DFT results

Compound; Symmetry; Functional; Volume per atom [Å3/atom]; experiment
layered Cs3Sb2I9; -; r²SCAN+rVV10; 45.1; volume 45.73 Å³/atom (diffraction)
Heusler Co2MnSn; -; r²SCAN+rVV10; 13.0; volume 13.57 Å³/atom (diffraction)
gadolinium iron oxide (GdFeO3); Pnma; B3LYP; 11.8; volume 11.50 Å³/atom (diffraction)
C14 CaMg2; -; DFT (r2SCAN); 28.3; volume 28.74 Å³/atom (293 K, diffraction)